Calculated properties

With BLYP, we obtain for In2Ga3N5 (space group R3m) (-0.5% uniaxial strain along [11-20]) a theoretical E_gap of 0.33 eV. When In2Ga3N5 (alloy, P63mc) is measured, the band gap is 2.05 eV (film, optical transmission).
With rev-vdW-DF2, we obtain for NbNi₅ (space group No. 216) a theoretical E_gap of 0.00 eV.
Calculations on high-pressure clinoenstatite (magnesium metasilicate) (ε_biax = +2% in the (100) plane, all other strains zero) with revTPSS yield a theoretical E_gap of 4.60 eV. In experiments on unstrained MgSiO3 (enstatite, Pbca), the band gap is 8.8 eV (300 K, normal-incidence specular reflectance).
Calculations on ScAgCr₂O₈ (space group No. 119) (at p = 12 GPa) with mBJ yield a theoretical E_gap of 0.62 eV.
With DFT (LDA), we obtain for C₉H₃Cl₂NO₂S (space group No. 15) a theoretical E_gap of 2.54 eV.
With HLE16, we obtain for Mo2SSe2Te (space group P3m1) (+1% biaxial strain in the (0001) plane) a theoretical E_gap of 0.24 eV.
With optB86b-vdW, we obtain for Co₄Pd₃Ni₃ (space group No. 156) a theoretical E_gap of 0.00 eV.
With HSE06+D3, we obtain for C₄H₃P₃ (space group No. 7) a theoretical E_gap of 2.75 eV.
Calculations on C₁₀H₆Cl₆N₂O₂ (space group No. 2) with evGW0@PBEsol yield a theoretical E_gap of 5.03 eV.
Calculations on NbW2Al (space group I41/amd) with TM yield a theoretical E_gap of 0.00 eV.
Calculations on Ta5Sb (space group Cmmm) with DFT-HSE06 yield a theoretical E_gap of 0.00 eV.
With DFT-HSE06, we obtain for Cu₇Cd (space group No. 225) (using the Cu₇In cell parameters) a theoretical E_gap of 0.00 eV.
With rev-vdW-DF2, we obtain for Cr2S2ClI (space group Pmm2) a theoretical E_gap of 0.25 eV.
With AK13, we obtain for SrCaPb₄O₁₀ (space group No. 1) a theoretical E_gap of 0.92 eV.
Calculations on rutile-type tungsten dioxide (+0.5% (100) biaxial strain) with DFT-HSE06 yield a theoretical E_gap of 0.00 eV.
Calculations on LiLu2RuO6 (space group C2/m) with DFT-r2SCAN yield a theoretical E_gap of 0.79 eV.